Calculated properties

Crystal, Space group, System, Theory, Remark, Total magnetic moment per atom [μB/atom], experimental value
Mn6FeGaC2, Fm-3m, -, r²SCAN, -, 2.16, -
FeTaNbO6, Cm, spins 120° spiral, PBEsol+U, -, 0.00, -
Rb2VBr5, I4mm, -2.4% uniaxial strain along [001], rSCAN, -, 0.25, -
tetragonal Pt2Co2Fe3Mn3, P4mm, -, BEEF-vdW, doubtful: it relaxed to a cell whose proportions differ from the given one's by over 8%, 2.21, -
trigonal PtRu2, P-3m1, at 20 GPa, BEEF-vdW, -, 0.39, -
L12 MnPt3, Pm-3m, spins up-up-down-down, BEEF-vdW, -, 0.00, MnPt3 (Pm-3m): saturation moment per atom 1.01 μB
antiperovskite tetramanganese nitride, -, -, LDA+SOC, -, 2.05, saturation moment per atom 0.22 μB
rhombohedral Cr2NiScO6, R3, -3.6% uniaxial strain along [11-20], GGA-PBEsol, -, 0.30, -
tetragonal NiCo3Zr4Si4, I-42m, -, SCAN+rVV10, -, 0.25, -
cubic InNi3, Pm-3m, +1.5% shear strain between [001] and [110], GGA-PBEsol, -, 0.17, -
orthorhombic CoFeSi, Pnma, -, GGA-PBEsol, "doubtful: the run may have ended in a false, metastable or unconverged electronic or spin state", 0.58, -
antiperovskite CuCo3N, -, -, WC, -, 0.81, -
tetragonal Al4Cr, I4/m, spins alternating (110) planes, vdW-DF-cx, -, 0.00, -
monoclinic VZrS3Se, Pm, -1.5% uniaxial strain along [010], vdW-DF, -, 0.17, -
hexagonal Co4NbTa, P63mc, spins ferromagnetic, BEEF-vdW, -, 0.41, -
FeIr2Al4, I4/mmm, on the lattice of FeCo2Al4, r²SCAN, -, 0.01, -